{"formula": "monoclinic Zr-Cr compound Zr₆Cr₇", "sg": "C2/m, no. 12", "xc": "r²SCAN", "mean E_vac for a set of vacancies [eV]": 2.21}
{"formula": "orthorhombic tungsten aluminum boride (W₂AlB₂)", "sg": "Cmmm, no. 65", "xc": "r²SCAN", "shear modulus of elasticity [GPa]": 154, "E-modulus [GPa]": 388}
{"formula": "triclinic silver zinc indium sulfide (AgZn₃InS₅)", "sg": "P1, no. 1", "xc": "r²SCAN", "average volume per atom [Å3/atom]": 21.4}
{"formula": "monoclinic silver zinc indium selenide (AgZnInSe₃)", "sg": "Cm, no. 8", "xc": "HSE06", "total magnetic moment per atom [μB/atom]": 0.00}
{"formula": "rhombohedral Bi₄Te₃S₃", "sg": "R3m, no. 160", "experiment": "Bi2Te1.5S1.5 (alloy, R-3m): band gap 0.2 eV (ARPES at 10-80 K)", "xc": "HSE06", "calculated band gap [eV]": 0.73}
{"formula": "tetragonal silver cadmium aluminum selenide (AgCd₂AlSe₄)", "sg": "I-42m, no. 121", "xc": "r2SCAN+rVV10", "vertical energy gap from the conduction band edge to the next band up [eV]": 1.85, "smallest energy separation to the next band among states near the valence band maximum [eV]": 0.11, "smallest principal effective mass of holes [mₑ]": 1.21, "hole effective mass in the heaviest direction [mₑ]": 1.41, "magnitude of the exchange splitting of the valence band edge [eV]": 0.00, "splitting between the top two valence bands at the VBM [eV]": 0.18}
{"formula": "orthorhombic magnesium mercury sulfide (Mg₄HgS₅)", "sg": "Cmc2₁, no. 36", "xc": "G0W0 with spin-orbit coupling", "calculated band gap [eV]": 3.94}
{"formula": "orthorhombic Er-Sc-Pd-Sn compound Er₅Sc₂Pd₂Sn₂", "sg": "Imm2, no. 44", "case": "no spin", "xc": "r²SCAN", "average volume per atom [Å3/atom]": 25.3}
{"formula": "tetragonal magnesium beryllium tin arsenide (MgBeSn₂As₄)", "sg": "I-4, no. 82", "case": "(211) surface plane", "xc": "r2SCAN+rVV10", "surface energy [J/m2]": 0.88}
{"formula": "tetragonal thallium silver selenide (TlAg₄Se₃)", "sg": "P4/mmm, no. 123", "xc": "r²SCAN", "average volume per atom [Å3/atom]": 23.7}
{"formula": "Ni2Pt3", "sg": "I4/mmm", "case": "(105) surface", "xc": "r²SCAN", "surface energy [J/m2]": 1.75}
{"formula": "hexagonal Ta-Ru compound TaRu₇", "sg": "P-6m2, no. 187", "case": "dilute limit of Ge doping", "xc": "r²SCAN", "dissolution energy of germanium [eV]": -0.47, "Ge solution enthalpy at saturation [eV]": 0.62, "volume change per Ge solute atom [Å³]": 0.8}
{"formula": "tetragonal scandium nickel phosphide (ScNi₄P₂)", "sg": "P4₂/mnm, no. 136", "case": "interstitial hydrogen atom (Hᵢ)", "xc": "LDA", "binding energy of an extra hydrogen atom to the host lattice [eV]": -0.07, "volume occupied by a single inserted H atom [Å³]": 3.8, "net cell magnetic moment change ΔM for one added H atom [Bohr magnetons]": 0.00}
{"formula": "trigonal Zr₃Te₄S₂", "sg": "P3m1, no. 156", "xc": "HSE06+D3", "total magnetic moment per atom [μB/atom]": 0.00}
{"formula": "U2IrC2", "sg": "I4/mmm", "xc": "r²SCAN", "bulk elastic modulus [GPa]": 180}
{"formula": "tetragonal silver beryllium tin sulfide (Ag₂BeSnS₄)", "sg": "I-42m, no. 121", "xc": "DD-RSH-CAM with spin-orbit coupling", "calculated band gap [eV]": 1.85}
{"formula": "monoclinic Bi₂₃TcTe₂₄Se₂₄", "sg": "Cm, no. 8", "xc": "r2SCAN+rVV10", "average volume per atom [Å3/atom]": 31.3}
{"formula": "ZrTi3N4", "sg": "Cmmm", "case": "(201) surface", "xc": "PBEsol", "work function φ [eV]": 2.73}
{"formula": "tetragonal thallium thorium nitride (TlThN)", "sg": "P4/nmm, no. 129", "case": "(101) surface plane", "xc": "r²SCAN", "surface energy [J/m2]": 0.83}
{"formula": "Na4OBr2", "sg": "I4/mmm", "case": "neutral Br vacancy", "xc": "r²SCAN", "change in total supercell magnetisation on introducing a vacancy [Bohr magnetons]": 1}
{"formula": "tetragonal yttrium gallium oxide (Y₄Ga₂O)", "sg": "I4/mmm, no. 139", "case": "(112) surface plane", "xc": "r2SCAN+rVV10", "surface energy [J/m2]": 1.25}
{"formula": "cubic copper indium oxide (Cu₆InO₈)", "sg": "Fm-3m, no. 225", "xc": "r²SCAN", "average volume per atom [Å3/atom]": 12.7}
{"formula": "monoclinic copper zinc indium sulfide (Cu₂ZnIn₂S₅)", "sg": "Cm, no. 8", "case": "(20-1) surface plane", "xc": "r2SCAN+rVV10", "surface energy [J/m2]": 0.73}
{"formula": "triclinic Na₆ScNb₃Si₆O₂₄", "sg": "P1, no. 1", "case": "neutral oxygen-site vacancy (V(O))", "xc": "r²SCAN", "change in total supercell magnetisation on introducing a vacancy [Bohr magnetons]": 0.00}
{"formula": "rhombohedral indium aluminum oxide (InAlO₂)", "sg": "R-3m, no. 166", "xc": "r²SCAN", "lowest antisite pair formation energy [eV]": 3.52}
{"formula": "TaNi3", "sg": "Pmmn", "case": "(021) surface, no spin", "xc": "r²SCAN", "surface energy [J/m2]": 2.69}
{"formula": "triclinic silver copper gallium oxide (AgCu₇Ga₈O₁₆)", "sg": "P1, no. 1", "xc": "r²SCAN", "total magnetic moment per atom [μB/atom]": 0.00}
{"formula": "Pd5Be4Zn", "sg": "P4/mmm", "xc": "r²SCAN", "average volume per atom [Å3/atom]": 11.7}
{"formula": "tetragonal hafnium copper silicide (HfCuSi₂)", "sg": "P4/nmm, no. 129", "case": "(102) surface plane", "xc": "r2SCAN+rVV10", "work function φ [eV]": 4.56}
{"formula": "tetragonal zirconium germanide (Zr₃Ge)", "sg": "P4₂/n, no. 86", "xc": "r²SCAN", "ΔE_f [eV/atom]": -0.60}
{"formula": "Nb6AlSn", "sg": "Pm-3", "case": "(321) surface", "xc": "r²SCAN", "surface energy [J/m2]": 2.16}
{"formula": "monoclinic Ag₄₀TiSi₇O₃₂", "sg": "Cm, no. 8", "xc": "r2SCANh", "calculated band gap [eV]": 1.58}